Q: What does r2SCAN+rVV10 give for hexagonal MgPdBi (P63/mmc)?
A: The volume is 21 Å³ per atom.

Q: What does r2SCAN+rVV10 give for orthorhombic Li2HgGeSe4 (Pna21)?
A: The volume is 25 Å³ per atom.

Task: estimate the r2SCAN+rVV10 result for tetragonal Ga4GeSb2Te (I-42m).
Answer: volume 27 Å³ per atom

Task: estimate the r2SCAN+rVV10 result for cubic Ag3TaTe4 (P-43m).
Answer: volume 32 Å³ per atom

Q: What does HSE06 give for rhombohedral Ge6Si11 (R-3m)?
A: The volume is 24 Å³ per atom.

Task: estimate the r2SCAN+rVV10 result for B1 BaS.
Answer: volume 33 Å³ per atom
As measured, it has a volume of 32.58 Å³/atom (diffraction).

Task: estimate the r2SCAN result for rhombohedral WB6O12 (R-3).
Answer: volume 14 Å³ per atom

Task: estimate the r2SCAN result for Ir3Ge7-type Mo3Sb7 (non-spin-polarized).
Answer: volume 22 Å³ per atom

Q: What does r2SCAN give for CaTiTeO6 (P21/c)?
A: The volume is 12 Å³ per atom.

Q: What does r2SCAN+rVV10 give for orthorhombic HfS2 (Ibam)?
A: The volume is 28 Å³ per atom.

Q: What does r2SCAN give for tetragonal MgZn3Te4 (I-42m)?
A: The volume is 30 Å³ per atom.

Q: What does r2SCAN+D4 give for triclinic Li3Bi(C6H4O3N)4·4H2O (P1)?
A: The volume is 10 Å³ per atom.

Q: What does r2SCAN give for rhombohedral NiS?
A: The volume is 14 Å³ per atom.
In experiments on it, the volume is 13.96 Å³/atom (diffraction).

Task: estimate the r2SCAN+rVV10 result for Nb2PdSe6 (C2/m).
Answer: volume 22 Å³ per atom

Q: What does r2SCAN+rVV10 give for orthorhombic MgSe (Cmcm)?
A: The volume is 22 Å³ per atom.

Q: What does HSEsol give for scheelite-type ZrSiO4?
A: The volume is 10 Å³ per atom.
When ZrSiO4 (I41/a) is measured, the volume is 10.09 Å³/atom (diffraction).

Q: What does r2SCAN+D4 give for Ag8C31N24S (P1)?
A: The volume is 15 Å³ per atom.

Task: estimate the r2SCAN result for orthorhombic ThPdSn (Pnma) (non-spin-polarized).
Answer: volume 24 Å³ per atom

Task: estimate the r2SCAN+rVV10 result for rhombohedral Rb4CdW2O6F6 (R-3m).
Answer: volume 17 Å³ per atom

Task: estimate the r2SCAN result for orthorhombic Y2ThNi2 (Pnnm).
Answer: volume 23 Å³ per atom

Task: estimate the r2SCAN result for half-Heusler HfIrBi (F-43m).
Answer: volume 22 Å³ per atom

Q: What does r2SCAN give for monoclinic Zr8C2N (C2/m)?
A: The volume is 18 Å³ per atom.

Task: estimate the HSE06 result for tetragonal KGaTe2 (I4/mcm).
Answer: volume 33 Å³ per atom

Task: estimate the r2SCANh result for rhombohedral USc6C6 (R-3).
Answer: volume 15 Å³ per atom